DFT results

According to DFT-HSE06, Sn6SSeTe4 (Cm) has a calculated E_g of 0.30 eV.
At the PBE0 level, CH2ClI (Pna21) (+0.5% biaxial strain in the (001) plane) shows a calculated E_g of 5.40 eV.
According to DFT (LDA), Cu5Al (P2/m, no. 10) has a calculated E_g of 0.00 eV.
At the PBEsol+DMFT level, Cu2Sb-type manganese aluminum germanide (P4/nmm, no. 129) (-2.25% isotropic strain within the (001) plane) shows a calculated E_g of 0.00 eV. Experiment gives unstrained MnAlGe (P4/nmm) a band gap of 0 eV (metallic, no gap).
At the HISS level, AlFeRu2 (Fm-3m, no. 225) (+1.6% biaxial strain in (110), no Poisson relaxation) (remark: not the ground state) shows a calculated E_g of 0.00 eV.
According to DFT-r2SCAN, AlFe14Ge (Cmmm, no. 65) has a calculated E_g of 0.00 eV.
According to SOGGA, In3BSb4 (R-3m, no. 166) (at 6 gigapascals) has a calculated E_g of 0.00 eV.
At the HSE06+D3 level, HgI (I4/mmm) (at 1 GPa) shows a calculated E_g of 2.15 eV. In experiments on HgI (I4/mmm), the band gap is 2.37 eV (at 300 K, by optical absorption, on a single crystal).